ordered BaZr$_{0.5}$Ti$_{0.5}$O$_3$ (space group Fm-3m), -1% (001) biaxial strain by PBEsol → volume 13.3 Å³/atom
wurtzite AlN by MACE-MPA-0 (machine-learned potential) → volume 10.7 Å³/atom; vs experiment: volume = 10.43 Å³/atom (diffraction)
Te$_2$SiO$_6$ (space group P2$_1$/c) by SevenNet-l3i5 (machine-learned potential) → volume 14.5 Å³/atom
CrMnO$_4$ (space group Cmmm), -0.75% strain applied along the [100] axis by PBEsol → volume 9.1 Å³/atom; vs experiment: unstrained CrMnO4 (Cmcm): volume = 12.84 Å³/atom (298 K, diffraction)
ScCdInC$_2$ (space group P-4m2) by PET-OMAD-S (machine-learned potential) → volume 16.9 Å³/atom
Rh (space group Fm-3m), at 10 GPa by GFN1-xTB (tight binding) → volume 13.6 Å³/atom; vs experiment: Rh (Fm-3m) at ambient pressure: volume = 13.75 Å³/atom (diffraction)
MgAl (space group P4/mmm) by EAM (force field) → volume 18.9 Å³/atom
Ti2WCoSi4 (space group Pm) by MACE-MPA-0 (machine-learned potential) → volume 13.7 Å³/atom
TaHfSe$_4$ (space group P2/m) by PBE+D3(BJ) → volume 22.4 Å³/atom
Zn2SnGeO6 (space group R3), +1.2% biaxial strain in the (0001) plane by rigid-ion Morse (force field) → volume 10.6 Å³/atom
V2STe2 (space group P3m1), -3.6% biaxial strain in the (0001) plane by PBE → volume 21.0 Å³/atom
GeSiO4 (space group C2) by PET-OMat-S (machine-learned potential) → volume 16.1 Å³/atom
ordered MgS$_{0.5}$Te$_{0.5}$ (space group R-3m) by PBE → volume 22.1 Å³/atom
InBN$_2$ (space group P-6m2) by SCAN → volume 11.6 Å³/atom
Ga5As4Sb (space group R3m) by r²SCAN → volume 24.0 Å³/atom
SnZrO3 (space group R3m), +1% biaxial strain in the (0001) plane by PBE+D3(BJ)-ATM → volume 14.9 Å³/atom
AgLiS (space group Cmcm), +2% (010) biaxial strain by PBE+D3(BJ) → volume 18.0 Å³/atom
AgBiO$_2$ (space group R-3m) by LAK → volume 19.1 Å³/atom
ordered W$_{0.5}$Mo$_{0.5}$ (space group Amm2), +0.75% strain applied along the [010] axis by EAM (force field) → volume 15.9 Å³/atom
Y2AsTe2S (space group P-3m1) by SevenNet-0 (machine-learned potential) (remark: doubtful: it relaxed to a cell whose proportions differ from the given one's by over 8%) → volume 26.2 Å³/atom
ordered AlP$_{0.75}$Sb$_{0.25}$ (space group R3m) by PBE → volume 23.2 Å³/atom
B2 TiCo by PBE → volume 13.2 Å³/atom
beta-brass (ZnCu) by PBE → volume 12.9 Å³/atom; vs experiment: volume = 12.77 Å³/atom (diffraction)
ordered Sn$_{0.25}$Ge$_{0.75}$O$_2$ (space group P2), -1% strain applied along the [001] axis by rigid-ion Morse (force field) → volume 9.9 Å³/atom
Al3P2As (space group P3m1), -0.75% uniaxial strain along [0001] by PBEsol → volume 21.2 Å³/atom
ordered Pd$_2$Si$_{0.5}$Ge$_{0.5}$ (space group P-6m2) by r²SCAN → volume 14.5 Å³/atom
NiZnSe$_2$ (space group R-3m), -1.6% (0001) biaxial strain by PBEsol → volume 16.2 Å³/atom
Nb2TaCo3 (space group Cm) by PET-OMat-S (machine-learned potential) → volume 14.4 Å³/atom
NbCo$_2$ (space group P6$_4$22), at a pressure of 4.5 GPa by PBE → volume 12.7 Å³/atom; vs experiment: NbCo2 (Fd-3m) at ambient pressure: volume = 12.95 Å³/atom (diffraction)
calcite-type AlBO$_3$ by r²SCAN → volume 7.9 Å³/atom; vs experiment: volume = 7.91 Å³/atom (diffraction)
Bi4NO4Br (space group C2/m), -4.5% uniaxial strain along [010] by PBEsol → volume 17.6 Å³/atom
CaBrCl (space group P2/m), +2.4% (001) biaxial strain by PBEsol → volume 30.2 Å³/atom